Rb3OI (P63/mmc, no. 194), V_Rb[0], supercell of 30 atoms by LAK => M_tot per cell 1 μ_B, maximum local spin moment 0.297 μ_B
Pt2PdNi3 (C2, no. 5), Co_Ni (site 3 of 3), 1/18 substitution by DFT-PBEsol => mean density of states in a window of roughly ±0.4 eV centred on EF 1.443 states/eV per atom, spin polarisation near the Fermi level -47.22 %, M_tot per cell 19.94 μ_B, maximum local spin moment 1.875 μ_B
HfPt2O6 (P-31m), neutral Hf interstitial, 27-atom cell by r2SCANh => calculated electronic gap between occupied and empty levels 0.812 eV
MgAu6Ge (P4/mmm, no. 123), As_Ge, 1/4 substitution by DFT-PBEsol => mean density of states in a window of roughly ±0.4 eV centred on EF 0.338 states/eV per atom
Ru2Co3 (C2/m) by DFT-PBEsol => net spin moment 0.27 μB per atom
CoPtCu4 (P-3m1, no. 164), (10-10) surface, thickness t = 4.5 Å by optPBE-vdW => mean density of states in a window of roughly ±0.2 eV centred on EF 0.770 states/eV per atom, spin polarisation near the Fermi level -43.20 %, maximum local spin moment 1.688 μ_B
ScBiRu2O6 (R3, no. 146), Mg_Sc, 1/4 substitution by HSE12 (remark: doubtful: the average over energy may be far from the value at the Fermi level itself, and can even change the other way) => mean density of states in a window of roughly ±0.4 eV centred on EF 0.227 states/eV per atom
TaMo2S6 (Cm), sheet, 1 layer by DFT-PBEsol (remark: doubtful: it includes the strain energy of another functional's geometry) => ΔHf -1.01 eV per atom
Co2AlSi2 (P-3m1), Zn substituting for Co, 1 in 12 by DFT-HSE06 => substitution energy E_sub 1.42 eV
ordered In0.25Ga0.25Al0.5N (I-42m, no. 121), V_In[0], 40-atom supercell, referenced to the pure elements by DFT-HSE06 => formation energy E_f 6.18 eV
Sr2Au4ZnSi3 (P-4m2, no. 115), V_Sr[0], supercell of 30 atoms by N12 => mean density of states in a window of roughly ±0.4 eV centred on EF 0.392 states/eV per atom
ordered Cs0.5K0.5C (Pnma, no. 62), (010) surface, thickness t = 5.9 Å by DFT-r2SCAN => ionization potential (IP) 3.20 eV
Rb2KTlI4 (P2/m), neutral I vacancy (next to 1 K, 3 Rb and 2 Tl), 32-atom cell, from the pure elements by PET-OMat-S+D3(BJ) (machine-learned potential) => formation energy E_f 2.99 eV
ordered MgSi0.5Ge0.5O3 (C2/m, no. 12) by DFT-PBEsol => bulk elastic modulus 194 GPa
CdTiTeO6 (P312, no. 149) by DFT-PBEsol => calculated lowest direct band-gap energy E_dir 2.350 eV
Mg6InBi5 (P-1, no. 2), (010) surface, thickness t = 6.5 Å by DFT-HSE06 => calculated bandgap energy 0.00 eV
Ba2H3I (P-3m1, no. 164), (11-20) surface, thickness t = 6.7 Å by WC => ionization potential (IP) 3.81 eV
Ga2Al4P3As3 (Cm, no. 8), Sb_P (site 3 of 3), 1/6 substitution by DFT-HSE06 => calculated largest energy gap near the Fermi level 1.839 eV, calculated electronic gap between occupied and empty levels 1.839 eV
AgInTe2 (I-42d) by DFT (LDA) => average volume per atom 31.6 Å³ per atom [expt.: volume 33.02 Å³/atom (diffraction)]
Co2AuSi4 (R-3m, no. 166), Ag_Au, 1/4 substitution by DFT-PBEsol => mean density of states in a window of roughly ±0.4 eV centred on EF 0.398 states/eV per atom
TaCo (P63/mmc, no. 194) by mBEEF (remark: doubtful: it includes the strain energy of another functional's geometry) => ΔHf -0.16 eV per atom
M-type GdTaO4, F_O (4-fold site), 6.25% F substitution by DFT-HSE06 (remark: doubtful: the run may have ended in a false, metastable or unconverged electronic or spin state) => M_tot per cell 27 μ_B
Li2SrAg2P2 (R-3m, no. 166), Si_P, 1/8 substitution by DFT-PBEsol => mean density of states in a window of roughly ±0.4 eV centred on EF 0.154 states/eV per atom
Ta5Mo2, (001) film, about 14 Å thick ({310} on the underlying cubic axes) by DFT-HSE06 => work function φ 3.72 eV